First-principles data

According to r2SCAN meta-GGA, CaMoO$_4$ [P2/c] (remark: without LO-TO splitting) has an ω$_{max}$(Γ) of 881 1/cm. Measurements on CaMoO4 (scheelite, I41/a) find a highest zone-centre phonon of 880 cm⁻¹ (powder, Raman). According to r2SCAN meta-GGA, TaPd2 [Immm] (-0.75% biaxial strain in the (100) plane) (remark: without LO-TO splitting) has an ω$_{max}$(Γ) of 211 1/cm. According to r2SCAN+D3(BJ), 1T-SnSe$_2$ (uniaxially strained by +3% along [11$\bar{2}$0]) (remark: without LO-TO splitting) has an ω$_{max}$(Γ) of 246 1/cm. At the PET-OMat-S (machine-learned potential) level, MgHg$_3$ZnTe$_5$ [R3m] (external pressure of 3 GPa) (remark: without LO-TO splitting) shows an ω$_{max}$(Γ) of 278 1/cm. At the PET-MAD-S 1.6 (machine-learned potential) level, Mg6Cu2AuBi3 [Immm] (remark: without LO-TO splitting) shows an ω$_{max}$(Γ) of 267 1/cm. According to PET-OMat-S (machine-learned potential), MgYPd2 [P4/mmm] (remark: without LO-TO splitting) has an ω$_{max}$(Γ) of 260 1/cm. At the DFT (PBEsol) level, TiO2 [P21/c] (remark: without LO-TO splitting) shows an ω$_{max}$(Γ) of 1001 1/cm. In the lab, TiO2 (rutile, P42/mnm) shows a highest zone-centre phonon of 826 cm⁻¹ (Raman). According to DFT (PBEsol), NbRh3In2 [P4/mmm] (remark: without LO-TO splitting) has an ω$_{max}$(Γ) of 226 1/cm. At the r2SCAN meta-GGA level, Cd$_3$HgS$_2$Se$_2$ [R3m] (remark: without LO-TO splitting) shows an ω$_{max}$(Γ) of 280 1/cm. At the HSE06 hybrid DFT level, CaGe [Cmcm] (remark: without LO-TO splitting) shows an ω$_{max}$(Γ) of 227 1/cm. According to DFT (PBEsol), GaAlBP$_3$ [Imm2] (remark: without LO-TO splitting) has an ω$_{max}$(Γ) of 643 1/cm. According to DFT (PBEsol), HfIr$_2$Si$_2$ [I4/mmm] (remark: without LO-TO splitting) has an ω$_{max}$(Γ) of 593 1/cm. According to DFT (PBEsol), Ga3AlN2Sb2 [Pmm2] (remark: without LO-TO splitting) has an ω$_{max}$(Γ) of 699 1/cm. At the MACE-MPA-0 (machine-learned potential) level, SrMgYWO$_6$ [Cm] (cell parameters taken from CaMgYWO$_6$) (remark: without LO-TO splitting) shows an ω$_{max}$(Γ) of 745 1/cm. According to DFT (PBEsol), BaSrCo$_2$Ga$_2$Sn$_4$ [Amm2] (cell parameters taken from BaSrPt$_2$Ga$_2$Sn$_4$) (remark: without LO-TO splitting) has an ω$_{max}$(Γ) of 237 1/cm. At the N12 level, SrPdF$_6$ [R$\bar{3}$] (remark: without LO-TO splitting) shows an ω$_{max}$(Γ) of 579 1/cm. At the PET-OMat-S (machine-learned potential) level, Ga3AlP2Bi2 [R3m] (remark: without LO-TO splitting) shows an ω$_{max}$(Γ) of 403 1/cm. At the DFT (PBEsol) level, CaSi$_2$ [P4$_3$32] (remark: without LO-TO splitting) shows an ω$_{max}$(Γ) of 459 1/cm. When CaSi2 (layered Zintl phase, R-3m) is measured, the highest zone-centre phonon is 415 cm⁻¹ (powder, Raman spectroscopy). According to DFT (PBEsol), MgZn$_2$S$_3$ [R3m] (remark: without LO-TO splitting) has an ω$_{max}$(Γ) of 377 1/cm. At the rVV10 level, Nb$_4$ZrS$_9$Te [P3m1] (remark: without LO-TO splitting) shows an ω$_{max}$(Γ) of 368 1/cm. According to PET-OMat-S (machine-learned potential), Nb$_3$ZrTi$_2$N$_6$ [P4/mmm] (remark: without LO-TO splitting) has an ω$_{max}$(Γ) of 617 1/cm. According to r2SCAN meta-GGA, Rh3Pd3Zn3InGa2 [Cmm2] (at 8 GPa) (remark: without LO-TO splitting) has an ω$_{max}$(Γ) of 256 1/cm. At the MACE-MPA-0 (machine-learned potential) level, Ta2CoRu5 [I4/mmm] (remark: without LO-TO splitting) shows an ω$_{max}$(Γ) of 230 1/cm. According to PET-OMAD-S (machine-learned potential), WS$_3$ [Im$\bar{3}$] (remark: without LO-TO splitting) has an ω$_{max}$(Γ) of 445 1/cm. At the PET-OMat-S (machine-learned potential) level, MoPt$_3$Al$_2$ [P4/mmm] (remark: without LO-TO splitting) shows an ω$_{max}$(Γ) of 324 1/cm. According to WC, Ni$_2$AgZn [Fm$\bar{3}$m] (external pressure of 16 GPa) (remark: without LO-TO splitting) has an ω$_{max}$(Γ) of 291 1/cm. According to r2SCAN+D3(BJ), SrAgO$_2$ [C2/m] (remark: without LO-TO splitting) has an ω$_{max}$(Γ) of 521 1/cm. At the HSE06 hybrid DFT level, GaAl$_3$N$_3$P [Cm] (remark: without LO-TO splitting) shows an ω$_{max}$(Γ) of 667 1/cm. According to DFT (PBEsol), rocksalt ZrC (biaxially strained by +3% in the (110) plane, cell otherwise fixed) (remark: without LO-TO splitting) has an ω$_{max}$(Γ) of 411 1/cm. In the lab, unstrained ZrC (Fm-3m) shows a zone-centre TO phonon of 13 THz, or 434 cm⁻¹ (zone-centre optical mode, TO and LO not distinguished). At the rVV10 level, AlB2-type HfB2 [P6/mmm] (remark: without LO-TO splitting) shows an ω$_{max}$(Γ) of 798 1/cm. At the HISS level, Mg$_6$HfO$_8$ [Fm$\bar{3}$m] (remark: without LO-TO splitting) shows an ω$_{max}$(Γ) of 731 1/cm. According to DFT (PBEsol), LaLu$_3$O$_6$ [Pmn2$_1$] (remark: without LO-TO splitting) has an ω$_{max}$(Γ) of 589 1/cm.